Calculated properties

optB88-vdW gives cubic CdSe (#216) a volume per atom of 29.4 Å3/atom. In experiments on CdSe (P63mc), the volume is 28.05 Å³/atom (diffraction).
BEEF-vdW predicts that Nb3Se5Cl7 (#11) has a volume per atom of 28.6 Å3/atom. As measured, it has a volume of 24.81 Å³/atom (diffraction).
revPBE gives GaTi2N MAX phase a volume per atom of 13.3 Å3/atom.
vdW-DF2 gives rutile GeO2 a volume per atom of 10.3 Å3/atom. When it is measured, the volume is 9.23 Å³/atom (diffraction).